First-principles data

lanthanum indium boride La$_{3}$InB (#221) by r²SCAN+rVV10 → volume per atom 30.1 A^3/atom
Ba5Zr5Ge2S19 (P21) by r²SCAN → volume per atom 24.7 A^3/atom
titanium tantalum carbide TiTa$_{4}$C$_{5}$ (#139) by r²SCAN → volume per atom 10.9 A^3/atom
intermetallic NaLi$_{2}$ (#227) by GGA-PBE → volume per atom 26.3 A^3/atom
AgTcO4 (Pmn21) by GGA-PBEsol → volume per atom 15.1 A^3/atom; vs experiment: AgTcO4 (I41/a): volume 13.84 Å³/atom (100 K, diffraction)
intermetallic BaCd$_{2}$Bi$_{2}$ (#164) by r²SCAN+rVV10 → volume per atom 34.1 A^3/atom
intermetallic BaSrPb (#62) by r²SCAN+rVV10 → volume per atom 41.5 A^3/atom
intermetallic PtCu (#194) by r²SCAN → volume per atom 13.6 A^3/atom